Simulation summary

With r2SCAN, we obtain for rhombohedral Ag2TaNbO6 (R3) a computed minimum direct energy gap of 2.052 eV.
With HSE06@PBE, we obtain for MoSSe (P3m1) a computed minimum direct energy gap of 1.121 eV.
Calculations on monoclinic Sn2PtS5Se (Cm) (biaxially strained by +3% in the (100) plane) with PBE yield a computed minimum direct energy gap of 1.043 eV.
Calculations on erniggliite (Tl2As2SnS6) (biaxially strained by +1.2% in the (0001) plane) with r2SCAN yield a computed minimum direct energy gap of 1.206 eV. Experimentally, unstrained Tl2As2SnS6 (P-3) has a band gap of 1.68 eV (powder, diffuse reflectance).
With HSE06@PBE, we obtain for alpha-Bi2SeO5 (Aem2) (+1.5% uniaxial strain along [001]) a computed minimum direct energy gap of 3.995 eV.
With HSE06@PBE, we obtain for Cd2ZnTe3 (Cm) (+0.5% uniaxial strain along [001]) a computed minimum direct energy gap of 1.297 eV.
Calculations on monoclinic Rb2CaHfSe4 (C2/m) (uniaxial strain ∥ [100]: +3.6%, transverse dimensions constant) with HSE06@PBE yield a computed minimum direct energy gap of 1.982 eV.
With WC, we obtain for trigonal HfSiC2 (P3m1) (using the TiSiC2 cell parameters) a computed minimum direct energy gap of 0.763 eV.
Calculations on rhombohedral ordered ZnS0.5Se0.5 (R3m) (uniaxial strain ∥ [0001]: +1.6%, transverse dimensions constant) with GLLB-SC yield a computed minimum direct energy gap of 2.549 eV.
Calculations on YSc2InN4 (I4/mmm) with LDA yield a computed minimum direct energy gap of 0.560 eV.
Calculations on monoclinic Sb2AsPO8 (C2) with PBE0@PBE yield a computed minimum direct energy gap of 5.637 eV.
Calculations on hexagonal Ba4OBr6 (P6_3mc) (uniaxial strain ∥ [0001]: -2.25%, transverse dimensions constant) with PBE yield a computed minimum direct energy gap of 4.294 eV.
Calculations on Al2PAs (R3m) (-1.5% uniaxial strain along [11-20]) with HSE06@PBE yield a computed minimum direct energy gap of 2.864 eV.
Calculations on Se (P3121) (-1.5% biaxial strain in the (0001) plane) with HSE06 yield a computed minimum direct energy gap of 1.011 eV. Measurements on unstrained Se (P3221) find a smallest direct gap of 1.95 eV (at an unstated temperature).
Calculations on α-Li3N (ε_biax = +2% in the (0001) plane, all other strains zero) with GW (G0W0@PBE) yield a computed minimum direct energy gap of 1.903 eV.
Calculations on rhombohedral ordered In0.5Al1.5O3 (R3) with PBE0@PBE yield a computed minimum direct energy gap of 6.284 eV.
With HSE06@PBE, we obtain for trigonal ZnSiN2 (P3m1) (uniaxial strain ε = +0.5% along [0001]) a computed minimum direct energy gap of 2.211 eV.
Calculations on hexagonal H4PF (P6_3mc) with PBEsol yield a computed minimum direct energy gap of 5.292 eV.
With HSE06@PBE, we obtain for monoclinic SnZn3O4 (Cm) a computed minimum direct energy gap of 2.268 eV.
With PBEsol, we obtain for Li2ZrWO6 (R3) (-0.5% biaxial strain in the (0001) plane) a computed minimum direct energy gap of 3.267 eV.
With HSE06@PBE, we obtain for orthorhombic Cd3Se2Te (Cmc2_1) (uniaxial strain ε = -2.4% along [100]) a computed minimum direct energy gap of 1.379 eV.
With PBE0, we obtain for CsCl-type CsH (Pm-3m) (+1.5% shear strain between [110] and [001]) a computed minimum direct energy gap of 4.280 eV. Measurements on CsH (Fm-3m) find a band gap of 4.4 eV (at zero pressure).
With HSE06@PBE, we obtain for monoclinic CsKGe2Br6 (Pm) (uniaxial strain ε = -1% along [100]) a computed minimum direct energy gap of 4.019 eV.
With mBJ, we obtain for WMoTe4 (P-6m2) (+1% biaxial strain in the (0001) plane) a computed minimum direct energy gap of 0.846 eV.
Calculations on a sheet of SnO (+2% uniaxial strain along a shortest lattice vector) with PBE+D3(BJ) yield a computed minimum direct energy gap of 3.223 eV.
With GW (G0W0@LDA), we obtain for wurtzite AlN (P63mc) (-2.4% biaxial strain in the (0001) plane, other dimensions held) a computed minimum direct energy gap of 6.689 eV. Experimentally, unstrained AlN (2H, P63mc) has a band gap of 6.2 eV (direct).
With HSE03, we obtain for rhombohedral CuAlC2O6 (R-3) a computed minimum direct energy gap of 3.182 eV.
Calculations on monoclinic ordered GeSe0.5Te0.5 (Cm) with PBE0@PBE yield a computed minimum direct energy gap of 1.522 eV.
With HSE06@PBE, we obtain for beta-SbO2 (C2/c) (uniaxial strain ε = +1.6% along [001]) a computed minimum direct energy gap of 3.391 eV. Experiment gives unstrained SbO2 (Pna21) a band gap of 3.26 eV (powder, UV-vis absorption at room temperature).
Calculations on ferroelectric LiNbO3 (R3c) (biaxially strained by -0.5% in the (10-10) plane) with HSE06@PBE yield a computed minimum direct energy gap of 5.469 eV. As measured, unstrained LiNbO3 (R3c) has a smallest direct gap of 3.9 eV (single crystal, 298 K, direct transition).
Calculations on CdTe (uniaxial strain ε = +1.2% along [110]) with PBE yield a computed minimum direct energy gap of 0.576 eV. In experiments on unstrained CdTe (F-43m), the band gap is 1.45 eV (bulk).
With optB88-vdW, we obtain for half-Heusler TiCoSb (F-43m) (+2.4% uniaxial strain along [110], other dimensions held) a computed minimum direct energy gap of 1.605 eV.